DFT results

We ran DFT (r2SCAN) on AgMg2InTe4 (space group No. 121) and found that its volume per atom is 34 Å3/atom.
We ran r2SCAN's bands fitted to HSE06's (with spin-orbit coupling) on SrZn2N2 (space group No. 164) and found that its E_CBM − E_VBM of the bands used (HSE06+SOC) is 1.65 eV.
When the (10-13) surface of SrLa2Ga6 (space group P6/mmm) is calculated with DFT (r2SCAN), the work function φ is 3.6 eV.
When Ca5Al2Sb6 (space group Pbam) is calculated with DFT (r2SCAN), the shear modulus G is 26 GPa and the Young's modulus is 65 GPa. When Ca5Al2Sb6 (Pbam) is measured, the shear modulus is 24.8 GPa (speed of sound).
We ran Boltzmann equation in r2SCAN+rVV10 on AgGaTe2 (space group I-42d) and found that its anisotropy factor κ_lat(max)/κ_lat(min) at T = 300 K from the BTE with the r2SCAN meta-GGA is 1.02, its lowest directional κL at 300 K (r2SCAN, phonon BTE) is 1.50 W/m-K, its mean phonon Γ/ω (r2SCAN+vdW, 300 K) is 3.3 % and its mean κ_lat at T = 300 K obtained by solving the phonon Boltzmann equation with r2SCAN force constants is 1.53 W/m-K. Experimentally, it has a thermal conductivity of 1 W/(m K) (chalcopyrite, 300 K).
We ran phonons alone in r2SCAN, at 300 K on MgAl (space group No. 123) and found that its r2SCAN electron mean free path at 300 K is 16.7 nm.
We ran r2SCAN+rVV10 on Ba2HgS3 (space group Pnma) and found that its volume per atom is 28 Å3/atom.
When NaGaSi2O6 clinopyroxene is calculated with DFT (r2SCAN), the bulk modulus B0 is 129 GPa. As measured, it has a bulk modulus of 122 GPa (clinopyroxene, 300 K).
We ran r2SCAN's bands fitted to HSE06's (with spin-orbit coupling) on wurtzite-stannite copper zinc tin sulfide (temperature: 300, bands: hse06, doping: 19) and found that its Eg used (HSE06+SOC, < 0 for band overlap) is 1.22 eV.
We ran r2SCAN+rVV10 with independent particles and HSE06's gap, where absorption reaches 1 per μm on Cu2ZnSiTeSe3 (space group No. 8) and found that its photon energy at α = 1 × 10⁴ cm⁻¹ is 1.52 eV.
When the Cu2ZnGeTeS3(001) surface (space group No. 8) is calculated with r2SCAN+rVV10 (remark: may be polar), the surface energy is 1.0 J m⁻².
We ran DFT (r2SCAN) on V2WMo (space group No. 225) and found that its second-largest principal plasma energy ħω_p as a fraction of the largest is 1, its solar absorption efficiency of a flat surface is 34 %, its daylight transmittance at a film thickness of 200 nm is 0.00 %, its −ε1/ε2 at 555 nm is 0.00, its reflectance (555 nm) is 58 % and its polarization contrast in reflectance at 555 nm is 0 points.